r2SCAN+rVV10 predicts that Pb2HfNbO6 (space group Fm-3m) has a density of states within about 0.2 eV of the Fermi energy of 0.430 states/eV per atom.

WC gives L12-ordered AgCu₃ (remark: without LO-TO splitting) a maximum zone-center phonon frequency (no LO-TO splitting) of 249 cm⁻¹.

rev-vdW-DF2 predicts that the magnesium aluminum selenide Mg₂Al₂Se₅ (space group No. 164) has an electron band mass of 0.17 m_e.

optPBE-vdW predicts that FeWO₄ (ferrous tungstate) (space group No. 2) (keeping the CuWO₄ lattice) has a density of states within about 0.4 eV of the Fermi energy of 0.475 states/eV per atom, a spin polarisation near the Fermi level of -99.53 % and a maximum atom-resolved spin moment of 3.545 μ_B. Experimentally, FeWO4 (P2/c) has an ordered moment of 4.75 μB (for Fe, at 30 K, by neutron diffraction, on a powder).

MACE-MPA-0 (machine-learned potential) predicts that intermetallic HfFeRhIn (space group No. 216) has an atomic volume of 16 A^3/atom.

DFT-LDA predicts that CdAs₂ (cadmium diarsenide) (space group No. 98) (+1% isotropic strain within the (110) plane) has an E(ε) − E(0) of 1.650 meV atom⁻¹ and a mean in-plane normal stress in the tension-positive convention of 1.118 GPa.

SevenNet-0 (machine-learned potential) predicts that ordered Mg₀.₂₅Cd₀.₅Hg₀.₂₅Te (space group No. 156) (P3m1 site ordering, fraction of unlike pairs = 30%) has an energy per atom referenced to the P3m1-ordered phase with 20% unlike pairs of -1.444 meV atom⁻¹.

MACE-MPA-0 (machine-learned potential) gives intermetallic VPt (space group No. 221) a heat of formation of -0.2 eV atom⁻¹.

r2SCAN+D3(BJ) gives CI3F3Si (space group C2/m) (at 4.5 GPa) (remark: doubtful) an electron band mass of 0.84 m_e.

MACE-MPA-0 (machine-learned potential) predicts that GeSi₅ (space group No. 21) (+3% isotropic strain within the (001) plane) has an atomic volume of 21 A^3/atom.

DFT (PBEsol) predicts that ordered Sr₀.₅Ca₀.₅Ti₂O₅ (space group No. 1) (remark: doubtful) has a hole effective mass m_h* harmonically averaged over directions of 3.957 m_e.

HSE06+D3 gives Sb4SSe3Te2 (space group R3m) a calculated smallest direct gap of 0.717 eV and a hole effective mass m_h* harmonically averaged over directions of 1.696 m_e.